Simulation summary

Sn₂GeSeTe₂(11-20) surface (P3m1), film thickness 8.5 Å
functional: PBEsol
valence band maximum below the vacuum level: 4.62 eV

AlScGa₂O₆ (P1)
functional: SevenNet-0 (machine-learned potential)
mean atomic volume: 11.2 Å^3/atom

alpha-germanium telluride (R3m), Ga at the Ge position, 1 out of 16
functional: SevenNet-l3i5 (machine-learned potential)
substitution energy E_sub: -0.17 eV

SnAuCu(001) surface (I4/mmm), film thickness 19.2 Å
functional: PBEsol
remark: doubtful
density of states within about 0.2 eV of the Fermi energy: 0.347 states/eV per atom

GeSiO₄(001) surface (P2₁/c), film thickness 9.4 Å
functional: SCAN
remark: doubtful: it includes the strain energy of another functional's geometry
γ_surf: 1.85 J/m^2

Hg3ZnSe2Te2 (Cm), (010) surface, 6.6 Å film
functional: PBEsol
average distance from each atom to its closest neighbor: 2.566 Å
extent of the slab's atomic coordinates along the surface normal: 4.944 Å
minimum nearest-neighbour distance: 2.395 Å

cubic yttrium oxide, neutral Y vacancy (site 1 of 2), supercell of 40 atoms
functional: WC
total spin moment per cell: 3 μB
max. atomic spin moment ms: 0.373 μB

CoCu2 (Fm-3m), (311) surface, 4.9 Å film
functional: PBEsol
density of states within about 0.2 eV of the Fermi energy: 1.002 states/eV per atom
spin polarisation in the vicinity of the Fermi level: -72.09 %
max. atomic spin moment ms: 1.804 μB

C (carbon) (R-3m), sheet, 2L
functional: rev-vdW-DF2
cleavage energy: 0.39 J/m^2

L10 NiFe (P4/mmm), (101) surface, 10.3 Å film
functional: r2SCAN+rVV10
work function φ: 5.02 eV

PtTe2 (P-3m1)
functional: PBEsol
density of states within about 0.2 eV of the Fermi energy: 0.431 states/eV per atom

Zn₄MgO₅ (Imm2)
functional: r2SCAN+D3(BJ)-ATM
calculated Eg: 1.57 eV
measured: Mg0.2Zn0.8O (wurtzite, P63mc): band gap = 3.58 eV (film, 300 K, UV-Vis transmittance and reflectance)

GeSn₂S₃Se₃ (Cm), sheet, 1L
functional: PBE0@PBE
calculated Eg: 1.96 eV

Si3GeSn2 (P3m1), (11-20) surface, 4.2 Å film, hydrogen-capped
functional: PBE
valence band maximum below the vacuum level: 5.05 eV

NiCoFe₂ (P4/mmm), Cu at the Co position, 25% Cu doping
functional: PBEsol
density of states within about 0.4 eV of the Fermi energy: 1.073 states/eV per atom
spin polarisation in the vicinity of the Fermi level: -70.89 %
total spin moment per cell: 30.33 μB
max. atomic spin moment ms: 2.772 μB

SnGeSSe(11-20) surface (R3m), film thickness 6.0 Å
functional: r2SCAN+rVV10
valence band maximum below the vacuum level: 5.10 eV

β-NaS (P63/mmc), (11-20) surface, 6.7 Å film
functional: PBEsol
electron affinity χ: 2.84 eV

SnPbI₆ (R3), sheet, 1L
functional: r2SCAN+D3(BJ)
calculated Eg: 1.12 eV

B₆As₂PSb₃ (P31m)
functional: SevenNet-l3i5 (machine-learned potential)
ΔEf: 0.19 eV atom⁻¹

ZnMgO₂(010) surface (Pmc2₁), film thickness 5.6 Å
functional: HSE06@PBE
calculated Eg: 3.80 eV
measured: Mg0.5Zn0.5O (alloy): band gap = 4.5 eV (film, metastable solid solution)

GaIn₃Se₄ (Pm)
functional: MACE-MPA-0+D3(BJ) (machine-learned potential)
mean atomic volume: 28.8 Å^3/atom

SnGeO₄(010) surface (P2₁/c), film thickness 4.9 Å
functional: PBE
remark: doubtful: it includes the strain energy of another functional's geometry
γ_surf: 1.07 J/m^2

Ti₂SiGe, (100) film, approximately 7 Å thick, indexed in the ordered unit cell, with Pt on the outermost Ti sites
functional: LDA
density of states within about 0.2 eV of the Fermi energy: 0.718 states/eV per atom

NiPt₂Ti₃Ge₃(100) surface (I-4m2), film thickness 4.1 Å
functional: r2SCAN
remark: doubtful: it includes the strain energy of another functional's geometry
γ_surf: 1.87 J/m^2

MnLaAs (P4/nmm)
functional: PBEsol
cell parameter a: 3.997 Å
cell parameter along the c axis: 7.479 Å
mass density: 7.472 g cm⁻³
average distance from each atom to its closest neighbor: 2.613 Å
minimum nearest-neighbour distance: 2.410 Å

Cd₄MgSTe₄ (Cm)
functional: r2SCAN
CBM effective mass: 0.13 m_0

ZnHg₂S₂Se (P3m1)
functional: PBE
mean atomic volume: 25.8 Å^3/atom

As2Se3 (C2/m), sheet, 1 layer
functional: LDA
electron affinity χ: 4.66 eV

Al₂PSb(11-20) surface (R3m), film thickness 18.5 Å
functional: PBEsol
average distance from each atom to its closest neighbor: 2.434 Å
extent of the slab's atomic coordinates along the surface normal: 17.53 Å
minimum nearest-neighbour distance: 2.327 Å

ZnNa₂Se₂ (Ibam), N at the Se position, 25% N doping
functional: HSE06@PBE
remark: doubtful
calculated width of the largest electronic gap close to EF: 1.233 eV
measured: undoped ZnNa2Se2 (Ibam): band gap = 2.9 eV (powder, diffuse reflectance)

GaBAsSb(11-20) surface (R3m), film thickness 7.6 Å
functional: LDA
electron affinity χ: 4.55 eV

GeSiN2O (Cc)
functional: HSEsol
calculated Eg: 5.21 eV